First-principles data

compound; symmetry; system; theory; computed E_g^dir [eV]; expt.
antifluorite Rb2Se; Fm-3m; +0.75% biaxial strain in the (001) plane; PBE+D3(BJ)+SOC; 2.016; -
rhombohedral ordered Mg₀.₅Zn₀.₅O; #166; -; DFT (PBEsol); 2.928; Mg0.5Zn0.5O (alloy, P63mc): band gap 4.5 eV (film)
rock-salt CaTe; #225; biaxial ε_∥ = +1%, (001) plane; DFT (PBE); 2.551; -
InBPSb; R3m; +3% biaxial strain in the (0001) plane; optB88-vdW; 0.253; -
2H-CSi; -; biaxial ε_∥ = +1.5%, (0001) plane; revPBE; 4.067; unstrained CSi (3C, F-43m): smallest direct gap 6.0 eV (298 K)
BaHgO2; R-3m; -1.5% biaxial strain in the (0001) plane; revPBE; 2.941; -
rhombohedral ordered Ga₀.₇₅Al₀.₂₅P; #160; -; HSE06 hybrid DFT; 2.696; -
w-BN; P63mc; +2% biaxial strain in the (10-10) plane, other dimensions held; HSE06@PBE; 9.709; BN (hexagonal (layered), P63/mmc): smallest direct gap 6.42 eV (film, 300 K, photocurrent excitation spectroscopy)
ZnS; F-43m; on the lattice of ZnSe; DFT (PBEsol); 1.467; unstrained ZnS (zincblende, F-43m): band gap 3.8 eV (direct)
CdTe; -; uniaxially strained by +2.4% along [110]; r²SCAN+D3(BJ); 1.125; unstrained CdTe (sphalerite, F-43m): band gap 1.5 eV (at Γ)
zinc-blende BeTe; -; under 0.5 GPa; GLLB-SC; 4.841; BeTe (zinc blende, F-43m) at ambient pressure: smallest direct gap 4.1 eV (300 K, optical reflection)
beta-CN₂Sr; -; biaxial ε_∥ = +0.8%, (0001) plane; mBJ; 5.588; -